Calculated properties

r²SCAN gives BaPd2F8 (space group C2/m) (remark: has imaginary modes; without LO-TO splitting) a highest zone-center phonon of 584 cm⁻¹.
r²SCAN predicts that Co4SnS8 (space group F-43m) (remark: without LO-TO splitting) has a highest zone-center phonon of 415 cm⁻¹.
r²SCAN gives CaTa2N4 (space group Cmcm) (remark: has imaginary modes; without LO-TO splitting) a highest zone-center phonon of 882 cm⁻¹.
r2SCAN+rVV10 gives MgAl2Te4 (space group I-4) (remark: without LO-TO splitting) a highest zone-center phonon of 333 cm⁻¹.
r²SCAN predicts that Sr3La3Zn2RuO12 (space group Cm) (remark: has imaginary modes; without LO-TO splitting) has a highest zone-center phonon of 758 cm⁻¹.
r2SCAN+rVV10 gives K2AgNbS4 (space group Fddd) (remark: has imaginary modes; without LO-TO splitting) a highest zone-center phonon of 449 cm⁻¹.
r2SCAN+rVV10 predicts that AsP3 (space group Pm) (remark: without LO-TO splitting) has a highest zone-center phonon of 397 cm⁻¹.
r2SCAN+U gives CuNiP2O7 (space group C2) (remark: without LO-TO splitting) a highest zone-center phonon of 1169 cm⁻¹.
In experiments on AlSb (F-43m), the highest zone-centre phonon is 319 cm⁻¹ (infrared reststrahlen reflectivity). r2SCAN+rVV10 gives AlSb (aluminum antimonide) (space group F-43m) (remark: without LO-TO splitting) a highest zone-center phonon of 317 cm⁻¹.
r²SCAN gives La2BiRhO6 (space group P21/c) (remark: has imaginary modes; without LO-TO splitting) a highest zone-center phonon of 565 cm⁻¹.
r2SCAN+rVV10 predicts that Ba2GeTe2F2 (space group P-4m2) (remark: without LO-TO splitting) has a highest zone-center phonon of 253 cm⁻¹.
r2SCAN+U predicts that FePO4 (iron(III) phosphate) (space group Pna21) (remark: without LO-TO splitting) has a highest zone-center phonon of 1182 cm⁻¹.